{"formula": "zircon-type CrO₄Tm", "xc": "r2SCAN+SOC", "largest spin moment on one atom [μB]": 1.775, "largest orbital moment on one atom, in size [μB]": 1.072}
{"formula": "(112̄0)-oriented hexagonal Na₂Se₄TaV surface", "sg": "No. 187", "case": "8.6 Å thin film", "xc": "r2SCAN", "largest spin moment on one atom [μB]": 2.134}
{"formula": "(100)-oriented monoclinic CrF₆InSc surface", "sg": "No. 5", "case": "11.6 Å thin film", "xc": "r2SCAN+rVV10", "largest spin moment on one atom [μB]": 3.240}
{"formula": "SrYCr2O8", "sg": "I-4m2", "case": "neutral O vacancy (site 1 of 2), 36-atom cell", "xc": "PBEsol", "remark": "doubtful", "largest spin moment on one atom [μB]": 1.640}
{"formula": "(112̄0)-oriented rhombohedral GdKS₂ surface", "sg": "No. 166", "case": "4.0 Å thin film", "xc": "r2SCAN", "largest spin moment on one atom [μB]": 6.791}
{"formula": "triclinic CoF₁₂Sb₂", "sg": "No. 2", "case": "atomically thin sheet, 2 layers thick", "xc": "r2SCAN+rVV10", "largest spin moment on one atom [μB]": 2.711}
{"formula": "Ba3FeO4", "sg": "R-3c", "xc": "PBEsol", "largest spin moment on one atom [μB]": 2.994}
{"formula": "(001)-oriented monoclinic AgCrSrTe₃ surface", "sg": "No. 11", "case": "9.4 Å thin film", "xc": "HSEsol", "largest spin moment on one atom [μB]": 3.647}
{"formula": "rhombohedral F₂NpO₂", "sg": "No. 166", "case": "atomically thin sheet, 2 layers thick", "xc": "HSE12s", "largest spin moment on one atom [μB]": 1.142}
{"formula": "rhombohedral F₆ReZn", "sg": "No. 148", "xc": "BLYP", "largest spin moment on one atom [μB]": 2.346}
{"formula": "(010)-oriented monoclinic Mn₂S₄Ti surface", "sg": "No. 12", "case": "6.6 Å thin film", "xc": "HSE06", "remark": "doubtful: the result may owe much to the strain of another method's geometry", "largest spin moment on one atom [μB]": 4.135}
{"formula": "orthorhombic ClO₃SeTm", "sg": "No. 62", "xc": "HSE06", "largest spin moment on one atom [μB]": 1.954}
{"formula": "hexagonal Ga₃Pu", "case": "Ga-site Pb, site fraction 1/18", "xc": "HSE06", "remark": "not the ground state; doubtful: the result may have an error that comes from the set-up or the analysis", "largest spin moment on one atom [μB]": 4.746}
{"formula": "Li4NpO5", "sg": "I4/m", "xc": "HSE06", "largest spin moment on one atom [μB]": 1.219}
{"formula": "tetragonal CuPt₁₂Rh₃", "sg": "No. 123", "case": "Pt-site Fe (site 3 of 5), x_Fe = 8.33%", "xc": "HSE06", "largest spin moment on one atom [μB]": 3.759}
{"formula": "Sn2NiF6", "sg": "P-3", "case": "sheet, 1 layer", "xc": "PBEsol+SOC", "largest spin moment on one atom [μB]": 1.648, "largest orbital moment on one atom, in size [μB]": 0.176}
{"formula": "BaReF6", "sg": "R-3m", "xc": "HISS", "largest spin moment on one atom [μB]": 1.839}
{"formula": "(101̄0)-oriented trigonal Cl₆LiRb₂Ti surface", "sg": "No. 164", "case": "6.0 Å thin film", "xc": "r2SCAN", "largest spin moment on one atom [μB]": 0.857}
{"formula": "(010)-oriented monoclinic Mn₃NaO₆ surface", "sg": "No. 12", "case": "4.2 Å thin film", "xc": "PBEsol", "largest spin moment on one atom [μB]": 2.757}
{"formula": "monoclinic Ba₂BrCIN₂", "sg": "No. 8", "case": "neutral antisite N on the Br sublattice, calculated in a cell of 28 atoms", "xc": "HSE06", "remark": "doubtful", "largest spin moment on one atom [μB]": 1.810}
{"formula": "trigonal ILaNiO₆", "sg": "No. 149", "xc": "HSE06", "largest spin moment on one atom [μB]": 1.742}
{"formula": "tetragonal Mn₃N₂", "sg": "No. 123", "measured": "Mn3N2 (I4/mmm): ordered moment 3.4 μB (for Mn, 11 K, neutron powder diffraction)", "xc": "HSEsol", "largest spin moment on one atom [μB]": 3.816}
{"formula": "monoclinic I₄MgV", "sg": "No. 10", "case": "atomically thin sheet, 2 layers thick", "xc": "LDA", "largest spin moment on one atom [μB]": 2.495}
{"formula": "RuAgF6", "sg": "R-3", "xc": "TASK", "largest spin moment on one atom [μB]": 2.211}
{"formula": "orthorhombic MoNiO₄", "sg": "No. 63", "measured": "MoNiO4 (C2/m): ordered moment 1.62 μB (for Ni, 1.5 K, neutron powder diffraction)", "xc": "HISS", "largest spin moment on one atom [μB]": 1.781}
{"formula": "orthorhombic S₈TaV₂W", "sg": "No. 25", "case": "neutral antisite Ta on the vanadium sublattice (site 2 of 2), calculated in a cell of 24 atoms", "xc": "HSE06", "largest spin moment on one atom [μB]": 1.502}
{"formula": "InAl7P5As3", "sg": "Cm", "case": "neutral Al vacancy (site 7 of 7), 32-atom cell", "xc": "optPBE-vdW", "remark": "doubtful: the cell, or its vacuum, may be too small for this result", "largest spin moment on one atom [μB]": 0.213}
{"formula": "trigonal FeIn₁₅Se₁₆", "sg": "No. 156", "xc": "HISS", "largest spin moment on one atom [μB]": 3.767}
{"formula": "monoclinic FeS₆Ta₂", "sg": "No. 12", "xc": "HISS", "largest spin moment on one atom [μB]": 2.141}
{"formula": "orthorhombic CrO₈SbSc₂", "sg": "No. 65", "case": "neutral missing Sc atom, calculated in a cell of 24 atoms", "xc": "r2SCAN", "remark": "doubtful", "largest spin moment on one atom [μB]": 0.127}
{"formula": "Bi2FeAlO6", "sg": "R-3", "xc": "AM05+U", "remark": "not the ground state", "largest spin moment on one atom [μB]": 4.352}
{"formula": "Fr2PdH6", "sg": "Fm-3m", "case": "neutral H vacancy, 36-atom cell", "xc": "r2SCAN", "remark": "doubtful: differences from other cells or methods may come from unequal k-meshes, smearings or other settings", "largest spin moment on one atom [μB]": 0.188}